Calculated properties

With DFT-r2SCAN, we obtain for KBaMn2Bi3 (space group I4/mmm, No. 139) a magnetic moment per atom of 0.00 μB per atom.
With DFT-HSE06, we obtain for RbF2 (space group I4/mmm, No. 139) a calculated direct band gap of 4.04 eV, a crystallographic density Dx of 3.04 g/cc and a signed distance to the hull of all other phases (positive above) of 56 meV per atom.
Calculations on CuNi2(CN)3 (space group Cmc21) with DFT-PBEsol yield a magnetic moment per atom of 0.22 μB per atom.
Calculations on Li2NiRhB (space group Cm, No. 8) with DFT-r2SCAN yield a formation energy from the elements of -0.27 eV per atom.
With DFT-r2SCAN, we obtain for caesium lead bromide (space group Cmcm, No. 63) an average volume per atom of 38.9 Å³ per atom. In experiments on CsPbBr3 (Pnma), the volume is 39.83 Å³/atom (diffraction).
With DFT-HSE06, we obtain for CsNaI2 (space group P4/nmm, No. 129) a formation energy from the elements of -1.51 eV per atom.
Calculations on La5Cu4As4O4Cl2 (space group I4/mmm, No. 139) with DFT-r2SCAN yield a magnetic moment per atom of 0.00 μB per atom.
With DFT-r2SCAN, we obtain for NaMn2O4 (space group R-3m) a largest local moment of 3.98 Bohr magnetons, a μ_0M_s of 0.31 T, a Fermi-level spin polarization magnitude of 14 % and an E(lowest non-FM order) − E(FM) of -46.7 meV per magnetic atom.